Computed values

Crystal & Space group & Case & Method & Remark & Result & lab value \\
\hline
InGa3Al4 & Pm & - & DFT (LDA) & - & density of states within about 0.4 eV of the Fermi level 0.382 states/eV per atom & - \\
C$_{2}$SiTa & - & (11$\bar{2}$0)-oriented film, around 10 Å in thickness, indices relative to the ordered structure's axes & r2SCAN+SOC & - & density of states within about 0.2 eV of the Fermi level 0.202 states/eV per atom & - \\
AgInS2 & C2/m & - & DFT (LDA) & - & volume 19 Å³/atom & AgInS2 (R-3m): volume = 19.76 Å³/atom (diffraction) \\
Zr3NbN4 & Cmmm & F substituting for N (next to 1 Nb and 5 Zr), 1 in 16 & PW91 & - & density of states within about 0.4 eV of the Fermi level 0.362 states/eV per atom & - \\
lanarkite (O$_{5}$Pb$_{2}$S) & - & - & DFT (PBEsol) & - & hole mass (harmonic mean over directions) 1.929 m_e & - \\
ordered KBeAs$_{0.5}$P$_{0.5}$ & P$\bar{6}$m2 & (11$\bar{2}$0) facet, 3.8 Å thin film & PET-MAD-S 1.6 (machine-learned potential) & - & surface energy 0.5 J/m2 & - \\
ordered GaTe$_{0.5}$Se$_{0.25}$S$_{0.25}$ & P3m1 & - & HSE06@PBE & - & calculated widest gap near the Fermi level 0.884 eV; calculated gap between filled and empty levels 0.884 eV & - \\
lithium (Li) & - & (110)-oriented film, thickness ~11 Å, Sc replacing the outermost Li atoms & DFT (PBE) & - & work function 3.1 eV & - \\
α-cadmium sulfate & - & Cd-site Li, 1-in-4 replacement & DFT (PBE) & doubtful & net spin moment of the cell 0.002 μB; largest spin moment on one atom 0.000 μB & - \\
rutile vanadium dioxide & - & - & BLYP & - & magnetic moment 0.3 μB/atom & - \\
ordered Mg$_{0.25}$Zn$_{0.75}$Cl$_{2}$ & P1 & - & SevenNet-l3i5 (machine-learned potential) & - & shear modulus (Hill average) 3.85 GPa; Young's modulus (Hill average) 9.01 GPa; highest zone-centre vibration of the computed cell 342.9 cm⁻¹; energy of mixing from ZnCl2 and MgCl2 in the Pna21 structure 1.400 meV/atom; Poisson's ratio (Hill average) 0.169; longitudinal speed of sound in a polycrystal 2.060 km/s & - \\
TlGaTe2 & I4/mcm & - & DFT (PBE) & doubtful & mean electronic relative permittivity 13.26; long-wavelength refractive index (mean over directions) 3.641 & - \\